MnPt2Sn4 (R-3m), (0001) surface, 9.1 Å film; PBEsol+DMFT; largest lasting moment of a d shell in the paramagnet: 3.687 μB; largest instantaneous moment of a d shell: 3.807 μB
Sc₃O (R3̄c), (101̄0) slab, 4.8 Å thick layer; HSE (remark: doubtful: it includes the strain energy of another functional's geometry); surface energy: 1.2 J/m²
Mn₉SiGe₂ (P3̄m1); GGA-PBEsol; energy of formation: -0.1 eV per atom
Zn₇S₃Se₄ (R3m), Bi substituting for Se (Bi(Se)) (site 2 of 4), 1 of 12 replaced; HSE (remark: doubtful: a missing or small moment may come from starting with too little spin, or none); calculated widest gap near the Fermi level: 1.178 eV; net spin moment of the cell: 0.000 μB; largest spin moment on one atom: 0.000 μB
Y2NiF8 (C2/m), (110) surface, 16.5 Å film; LDA; electron affinity: 4.8 eV
Au₆In₂Bi₃Sb (Pm); GAM; density of states within about 0.4 eV of the Fermi level: 0.369 states/eV per atom
AlB2-type yttrium disilicide, Ir substituting for Si (Ir(Si)), doped with 3.12% iridium; r²SCAN; lattice constant c: 4.010 Å; mean distance from the doped site to its 3 nearest neighbours: 2.298 Å; change in volume per atom: -0.202 %
Ca₂Rh (I4/mcm), (101) slab, 11.5 Å thick layer; HSE; calculated band gap: 0.0 eV
ordered Hf₀.₂Ti₀.₈C (R3̄m), neutral vacancy on the C sublattice (V(C)) (site 1 of 3), supercell size: 40 atoms; r²SCAN; mean outward shift of the defect site's first shell of neighbours: 0.075 Å; largest shift of a host atom: 0.095 Å
HfZrMoRh (P4mm); BEEF-vdW; density of states within about 0.4 eV of the Fermi level: 0.803 states/eV per atom
Sn₂S₃ (tin sesquisulfide) (P2₁/m), nanosheet, number of layers: 1; rVV10; calculated band gap: 0.9 eV [measured: bulk Sn2S3 (Pnma): band gap = 1.1 eV (single crystal, XPS and inverse photoemission)]
Mg₂SiTe₄ (I4̄2m); TASK; calculated widest gap near the Fermi level: 2.605 eV; calculated gap between filled and empty levels: 2.605 eV
Rb₂NaRhBr₆, thin film exposing the (101̄0) face, slab thickness of about 13 Å, indexed in the ordered cell, Rb atoms nearest the surface replaced with Cs; HSE; ionization potential: 6.2 eV
TiZn6 (R-3m), (0001) surface, 13.8 Å film; HSE; calculated band gap: 0.0 eV
rhombohedral double perovskite Ba₂BiTaO₆, C substituting for O (C(O)), 1 of 18 replaced; r2SCAN+rVV10; net spin moment of the cell: 2 μB; largest spin moment on one atom: 1.282 μB
IrZnGa₄ (I4/mcm), neutral Ga-on-Ir antisite defect (Ga(Ir)), supercell size: 24 atoms, reference: pure elements; HSE (remark: doubtful: it includes the strain energy of another functional's geometry); defect formation energy: 2.0 eV
Hf₂ZrSnSe₈ (P2/m), neutral Li in an interstitial position (Liᵢ), supercell size: 24 atoms, reference: pure elements; HSE06+D3(BJ) (remark: doubtful: it includes the strain energy of another functional's geometry); defect formation energy: -2.4 eV
HgZn₄S₂Te₃ (R3m), (112̄0) slab, 4.1 Å thick layer; HSE (remark: doubtful: it includes the strain energy of another functional's geometry); surface energy: 0.1 J/m²
Ag2Cr2SiS6 (C2/m), (010) surface, 15.4 Å film; PBEsol+DMFT (remark: not the ground state); largest lasting moment of a d shell in the paramagnet: 3.166 μB; largest instantaneous moment of a d shell: 3.381 μB
Cs₂AlHF₄ (P4/mmm); GGA-PBEsol; bulk modulus: 25 GPa
PdNb₂S₄Se₂ (C2/m), nanosheet, number of layers: 1; HSE06+D3(BJ); density of states within about 0.2 eV of the Fermi level: 0.140 states/eV per atom
Cd₄Pt₄SiGe₃ (Pm); PET-OMAD-S (machine-learned potential) (remark: doubtful: it relaxed to a cell whose proportions differ from the given one's by over 8%); bulk modulus: 121 GPa
L12 Pt₃Al, Pd substituting for Al (Pd(Al)), doped with 6.25% palladium; MS0; density of states within about 0.4 eV of the Fermi level: 0.609 states/eV per atom
TlInTiF6 (Cm), (010) surface, 12.1 Å film; r²SCAN; ionization potential: 6.7 eV
In₃GaAl₄Sb₈ (Pm); r²SCAN; volume: 31 Å³ per atom
BaCrP₂O₇ (P1̄), neutral vacancy on the O sublattice (V(O)) (site 6 of 7), supercell size: 44 atoms; AM05; net spin moment of the cell: 16 μB; largest spin moment on one atom: 3.789 μB
SrCaCdP₂ (Cmc2₁); PET-OMat-S (machine-learned potential); elastic Debye temperature: 310.2 K
Zr₁₂S₆Se₁₇Cl, nanosheet; GGA-PBEsol (remark: doubtful); work function: 5.1 eV
Y₅Sn₃ (I4/mcm), (101) slab, 13.5 Å thick layer; r²SCAN; density of states within about 0.2 eV of the Fermi level: 0.976 states/eV per atom
MoTe₂ (molybdenum ditelluride) (P6̄m2), nanosheet, N = 2 layers; r2SCAN+rVV10; mean distance to the nearest neighbour: 2.720 Å; height between the outermost atoms: 10.86 Å; mean spacing of the layers: 7.271 Å
WMoSSe₃ (R3m); HISS; calculated widest gap near the Fermi level: 1.038 eV; calculated gap between filled and empty levels: 1.038 eV
In₄Al₂N₃AsP₂ (R3); PET-OMat-S (machine-learned potential); bulk modulus: 79 GPa